Calculated properties

## tungsten trioxide in Pbcn, no. 60
r2SCAN+SOC results
volume: 13.4 Å³/atom
experiment: WO3 (P21/c): volume = 13.22 Å³/atom (diffraction)

## beryllium magnesium sulfide BeMg3S4 in I-42m, no. 121
GGA-PBEsol results
volume: 20.2 Å³/atom

## intermetallic Mo4Rh8Co3Ni in Cm, no. 8, biaxial ε∥ = +1%, (010) plane
r²SCAN results
remark: doubtful
volume: 13.5 Å³/atom

## delta′-dititanium nitride in I41/amd, no. 141
r²SCAN results
volume: 12.6 Å³/atom
experiment: volume = 12.58 Å³/atom (diffraction)

## Th4N2As2SO in C222, no. 21
r²SCAN results
volume: 21.4 Å³/atom

## RbNa2Bi in Cmcm
MACE-MPA-0 (machine-learned potential) results
volume: 42.4 Å³/atom

## KAlTe2 in Cccm
SCAN+rVV10 results
volume: 34.9 Å³/atom

## titanium tantalum zinc carbide Ti3TaZn2C2 in P3m1, no. 156
r²SCAN results
volume: 13.8 Å³/atom